1. α-silver orthovanadate: RPBE lattice constant a 11.642 Å, lattice constant b 5.399 Å, lattice constant c 10.516 Å, cell angle β 119.97 degrees; vs measured: a = 10.176, b = 4.978, c = 10.214 Å (single crystal, 100 K, single-crystal X-ray diffraction, on the paper's own axes)
2. hexagonal Y5Pb3 [P6_3/mcm, #193]: vdW-DF-cx lattice constant a 8.961 Å, lattice constant c 6.553 Å
3. monoclinic WO2 [P21/c]: HSE lattice constant a 5.541 Å, lattice constant b 4.910 Å, lattice constant c 5.664 Å, cell angle β 121.05 degrees; vs measured: a = 5.557, b = 4.899 Å (single crystal, 104 K, synchrotron single-crystal X-ray diffraction, on the paper's own axes)
4. γ-copper(I) iodide [F-43m, #216]: revTPSS lattice constant a 5.996 Å; vs measured: a = 6.05 Å
5. Co2TiGa [Fm-3m]: r²SCAN lattice constant a 5.817 Å; vs measured: a = 5.85 Å
6. orthorhombic cerium monosilicide [Pnma, #62]: r²SCAN+D4 lattice constant a 8.283 Å, lattice constant b 3.934 Å, lattice constant c 5.936 Å; vs measured: a = 8.3, b = 3.955, c = 5.952 Å (diffraction, on the paper's own axes)
7. spinel LiTi2O4: r²SCAN0 lattice constant a 8.407 Å; vs measured: a = 8.391 Å (diffraction)
8. YCd4O(BO3)3 [Cm]: GGA-PBE lattice constant a 8.011 Å, lattice constant b 15.924 Å, cell angle β 100.21 degrees
9. monoclinic Gd(NO3)(OH)2 [P2_1, #4]: optB88-vdW lattice constant a 6.321 Å, lattice constant b 3.733 Å, lattice constant c 7.739 Å, cell angle β 96.66 degrees
10. Ba2BiInS5 [Cmc21]: vdW-DF3-opt2 lattice constant a 4.175 Å, lattice constant b 18.301 Å, lattice constant c 12.711 Å; vs measured: a = 4.253, b = 18.252, c = 12.685 Å (293 K, diffraction, on the paper's own axes)
11. PbCl2-type stannous chloride: GGA-PBEsol lattice constant a 7.685 Å, lattice constant b 4.311 Å, lattice constant c 9.265 Å; vs measured: a = 7.793, b = 4.43, c = 9.207 Å (diffraction, on the paper's own axes)
12. hexagonal La5Ge3 [P6_3/mcm, #193]: RPBE lattice constant a 9.107 Å, lattice constant c 7.033 Å; vs measured: a = 8.96, c = 6.8 Å (hexagonal)
13. baddeleyite (zirconia): HSEsol lattice constant a 5.110 Å, lattice constant b 5.180 Å, lattice constant c 5.269 Å, cell angle β 99.49 degrees; vs measured: a = 5.147, b = 5.205, c = 5.319 Å (powder XRD, on the paper's own axes)
14. orthorhombic gadolinium manganite [Pnma, #62]: r²SCAN+U lattice constant a 5.855 Å, lattice constant b 7.462 Å, lattice constant c 5.339 Å; vs measured: a = 5.866, b = 7.431, c = 5.318 Å (diffraction, on the paper's own axes)
15. AlB2-type manganese diboride: revPBE lattice constant a 3.013 Å, lattice constant c 2.976 Å; vs measured: a = 3.006, c = 3.038 Å (powder, 300 K, X-ray diffraction)
16. orthorhombic iodine [Cmce, #64]: BLYP (remark: it relaxed far from the starting structure) lattice constant a 16.907 Å, lattice constant b 4.985 Å, lattice constant c 10.010 Å; vs measured: a = 7.159, b = 4.691, c = 9.801 Å (100 K, diffraction, on the paper's own axes)
17. CsInCl3 [I4/m]: BEEF-vdW lattice constant a 17.597 Å, lattice constant c 11.357 Å
18. K2Hg(CN)4 [Fd-3m]: PBE+D3 lattice constant a 12.836 Å; vs measured: a = 12.79 Å (H1_1 (spinel type), diffraction)
19. monoclinic TlAsSe2 [P2_1/c, #14]: optB88-vdW lattice constant a 6.326 Å, lattice constant b 24.059 Å, lattice constant c 12.662 Å, cell angle β 108.97 degrees
20. green phase Gd211: GGA-PBE lattice constant a 12.356 Å, lattice constant b 5.757 Å, lattice constant c 7.325 Å; vs measured: a = 12.321, b = 5.724, c = 7.226 Å (diffraction, on the paper's own axes)
21. alpha-GeSe [Pnma]: vdW-DF-cx lattice constant a 10.783 Å, lattice constant b 3.866 Å, lattice constant c 4.307 Å; vs measured: a = 10.828, b = 3.834, c = 4.382 Å (orthorhombic Pnma, 300 K, Pnma setting, powder XRD, on the paper's own axes)
22. rock-salt zirconium nitride [Fm-3m, #225]: r²SCANh lattice constant a 4.576 Å; vs measured: a = 4.56 Å (cubic, 298 K)
23. Ca2MgSi2O7 [P-421m]: MS2 lattice constant a 7.819 Å, lattice constant c 4.988 Å; vs measured: a = 7.837, c = 5.011 Å (akermanite, powder, XRD Rietveld refinement)
24. triclinic tungsten oxytetrafluoride [P-1, #2]: PBE+D3 (remark: D3 may have made this false) lattice constant a 5.214 Å, lattice constant b 8.778 Å, lattice constant c 8.803 Å, cell angle α 112.17 degrees, cell angle β 92.87 degrees, cell angle γ 93.17 degrees
25. orthorhombic calcium gallate [Pna2_1, #33]: r²SCAN0 lattice constant a 10.278 Å, lattice constant b 7.696 Å, lattice constant c 9.096 Å; vs measured: a = 10.189, b = 7.725, c = 9.032 Å (diffraction, on the paper's own axes)
26. monoclinic BaSnS2 [P2_1/c, #14]: BEEF-vdW lattice constant a 6.228 Å, lattice constant b 12.577 Å, lattice constant c 6.360 Å, cell angle β 94.51 degrees; vs measured: a = 6.092, b = 12.162, c = 6.246 Å (monoclinic, P21/c setting, powder XRD, on the paper's own axes)
27. cubic Ba4Cu3Ge20 [Pm-3n, #223]: PBE+D3 lattice constant a 10.667 Å; vs measured: a = 10.676 Å (diffraction)
28. orthorhombic terbium manganite [Pnma, #62]: MS2 lattice constant a 5.857 Å, lattice constant b 7.330 Å, lattice constant c 5.235 Å; vs measured: a = 5.293, b = 5.838, c = 7.403 Å (orthorhombic distorted perovskite, 300 K, Pbnm setting, diffraction, on the paper's own axes)
29. hexagonal V2GeC [P6_3/mmc, #194]: vdW-DF2 lattice constant a 3.099 Å, lattice constant c 12.307 Å; vs measured: a = 3, c = 12.25 Å (MAX phase)
30. InBr3 [C2/m]: GGA-PBEsol lattice constant a 6.767 Å, lattice constant b 11.716 Å, lattice constant c 6.926 Å, cell angle β 107.95 degrees; vs measured: a = 6.646, b = 11.641, c = 6.633 Å (diffraction, on the paper's own axes)
31. lakargiite (calcium zirconate): MS2 lattice constant a 5.767 Å, lattice constant b 8.009 Å, lattice constant c 5.577 Å; vs measured: a = 4.02 Å (perovskite, on the paper's own axes)
32. tetragonal Na2MnGe2Se6 [I4/mcm, #140]: optB86b-vdW lattice constant a 7.739 Å, lattice constant c 18.925 Å; vs measured: a = 7.772, c = 19.077 Å (153 K, diffraction)